DFT results

| Formula | Symmetry | Functional | Remark | Result | experimental value |
|---|---|---|---|---|---|
| monoclinic RuY2NaO6 | P2_1/c, #14 | r2SCAN | - | largest atomic moment 1.59 μB; magnetisation 0.00 T; lead of parallel spins over the best other order -13 meV per magnetic atom | - |
| tetragonal CuNpPO | P4/nmm, #129 | r2SCAN | - | largest atomic moment 2.81 μB; magnetisation 0.00 T; size of the spin polarisation at Fermi level 0.00 %; lead of parallel spins over the best other order -7 meV per magnetic atom | - |
| cubic GaVMn2 | Fm-3m, #225 | r2SCAN | - | largest atomic moment 3.38 μB; magnetisation 0.93 T; size of the spin polarisation at Fermi level 5 % | ordered moment -1.28 μB (for Mn, 295 K, neutron diffraction at room temperature), saturation moment per atom 0.45 μB (polycrystal, 5 K, SQUID VSM magnetisation) |
| Ca2LaN | P4/nmm | r2SCAN | the magnetic order is undecided | largest atomic moment 0.08 μB; magnetisation 0.05 T; size of the spin polarisation at Fermi level 11 % | - |
| triclinic Nb3Fe2CuO12 | P-1, #2 | r²SCAN+U | - | largest atomic moment 3.93 μB; magnetisation 0.00 T; lead of parallel spins over the best other order -23 meV per magnetic atom | - |
| tetragonal Gd2AsO5 | P4/n, #85 | r2SCAN | the magnetic order is undecided | largest atomic moment 6.85 μB; magnetisation 0.00 T; lead of parallel spins over the best other order -2 meV per magnetic atom | - |
| tetragonal NpSb | P4/mmm, #123 | r2SCAN | - | largest atomic moment 4.08 μB; magnetisation 0.92 T; size of the spin polarisation at Fermi level 63 % | NpSb (NaCl type, Fm-3m): ordered moment 2.5 μB (for Np) |
| orthorhombic Ru2Sc7Te2 | Imm2, #44 | r2SCAN | the magnetic order is undecided | largest atomic moment 0.38 μB; magnetisation 0.00 T; size of the spin polarisation at Fermi level 0.00 %; lead of parallel spins over the best other order -2 meV per magnetic atom | - |
| Sc5HfC4 | C2/m | r2SCAN | - | largest atomic moment 0.09 μB; magnetisation 0.08 T; size of the spin polarisation at Fermi level 33 % | - |
| cubic SnCr4S8 | F-43m, #216 | r²SCAN+U | the magnetic order is undecided | largest atomic moment 2.84 μB; magnetisation 0.53 T; size of the spin polarisation at Fermi level 63 %; lead of parallel spins over the best other order 2 meV per magnetic atom | - |
| Sr2HoMoO6 | P21/c | r2SCAN | 4f moments left out; the magnetic order is undecided | largest atomic moment 0.52 μB; magnetisation 0.08 T; lead of parallel spins over the best other order 1 meV per magnetic atom | - |
| magnesiochromite (Cr2MgO4) | - | r²SCAN+U | - | largest atomic moment 2.44 μB; magnetisation 0.00 T; lead of parallel spins over the best other order -26 meV per magnetic atom | ordered moment 2.2 μB (spinel, for Cr) |
| hexagonal Bi2MnSc6 | P-62m, #189 | r2SCAN | - | largest atomic moment 3.51 μB; magnetisation 0.07 T; size of the spin polarisation at Fermi level 14 %; lead of parallel spins over the best other order 59 meV per magnetic atom | - |
| hexagonal Pt3Co13 | P-6m2, #187 | r²SCAN+rVV10 | - | largest atomic moment 2.05 μB; magnetisation 1.60 T; size of the spin polarisation at Fermi level 67 %; lead of parallel spins over the best other order 127 meV per magnetic atom | - |
| Mn4Al11 | P-1 | r2SCAN | - | largest atomic moment 2.62 μB; magnetisation 0.12 T; size of the spin polarisation at Fermi level 9 % | - |
| monoclinic VCr2Li3O6 | C2/m, #12 | r²SCAN+U | the magnetic order is undecided | largest atomic moment 2.42 μB; magnetisation 0.44 T | - |
| Cs2N2F | C2/m | r2SCAN | - | largest atomic moment 0.11 μB; magnetisation 0.00 T | - |
| CaGdSb | I4/mmm | r2SCAN | - | largest atomic moment 7.57 μB; magnetisation 1.02 T; size of the spin polarisation at Fermi level 29 %; lead of parallel spins over the best other order 6 meV per magnetic atom | - |
| tetragonal Al4Mn | I4/m, #87 | r2SCAN | - | largest atomic moment 3.14 μB; magnetisation 0.00 T; size of the spin polarisation at Fermi level 0.00 %; lead of parallel spins over the best other order -152 meV per magnetic atom | - |
| CaCrF6 | R-3 | r²SCAN+U | the magnetic order is undecided | largest atomic moment 1.63 μB; magnetisation 0.20 T; lead of parallel spins over the best other order 0.0 meV per magnetic atom | - |
| tetragonal Al4FeMn | P4/mmm, #123 | r2SCAN | - | largest atomic moment 2.89 μB; magnetisation 0.00 T; size of the spin polarisation at Fermi level 0.00 %; lead of parallel spins over the best other order -14 meV per magnetic atom | - |
| BiI3-type FeCl3 | - | r²SCAN+U+rVV10 | - | largest atomic moment 4.06 μB; magnetisation 0.00 T; lead of parallel spins over the best other order -4 meV per magnetic atom | ordered moment 4.3 μB (for Fe, 4.2 K, neutron diffraction) |
| tetragonal CuCaO2 | P4/mmm, #123 | r2SCAN | - | largest atomic moment 0.47 μB; magnetisation 0.00 T; lead of parallel spins over the best other order -40 meV per magnetic atom | ordered moment 0.51 μB (for Cu) |
| Pa3Au4Zn2 | C2/m | r²SCAN+rVV10 | - | largest atomic moment 0.87 μB; magnetisation 0.00 T; size of the spin polarisation at Fermi level 0.00 %; lead of parallel spins over the best other order -7 meV per magnetic atom | - |
| L10 CrPt | P4/mmm | r²SCAN+rVV10 | - | largest atomic moment 3.02 μB; magnetisation 0.00 T; size of the spin polarisation at Fermi level 0.00 %; lead of parallel spins over the best other order -444 meV per magnetic atom | CrPt (CuAuI type, P4/mmm): ordered moment 2.24 μB (for Cr, 300 K, atomically ordered) |
| monoclinic Ru3Sr2O8 | C2/m, #12 | r2SCAN | - | largest atomic moment 1.06 μB; magnetisation 0.00 T; lead of parallel spins over the best other order -75 meV per magnetic atom | - |
| Mn13Fe11O32 | P-1 | r²SCAN+U | - | largest atomic moment 3.97 μB; magnetisation 0.09 T; lead of parallel spins over the best other order -129 meV per magnetic atom | - |
| monoclinic WCuO3F2 | P2_1/m, #11 | r²SCAN+U | - | largest atomic moment 0.78 μB; magnetisation 0.00 T; lead of parallel spins over the best other order -1 meV per magnetic atom | - |
| orthorhombic Fe2AlO5B | Pbam, #55 | r²SCAN+U | the magnetic order is undecided | largest atomic moment 3.40 μB; magnetisation 0.55 T; lead of parallel spins over the best other order -14 meV per magnetic atom | - |
| BiMoO4 | Pnna | vdW-DF3-opt2 | the magnetic order is undecided | largest atomic moment 0.28 μB; magnetisation 0.00 T; size of the spin polarisation at Fermi level 0.00 %; lead of parallel spins over the best other order -4 meV per magnetic atom | - |
| perovskite CrTmO3 | - | r²SCAN+U | 4f moments left out | largest atomic moment 2.37 μB; magnetisation 0.00 T; lead of parallel spins over the best other order -20 meV per magnetic atom | ordered moment 2.58 μB (for Cr, 4.2 K) |
| BaFe2OS2 | Pmmn | r2SCAN | - | largest atomic moment 2.94 μB; magnetisation 0.00 T; lead of parallel spins over the best other order -96 meV per magnetic atom | ordered moment 3.17 μB (for Fe, 1.8 K, neutron powder diffraction) |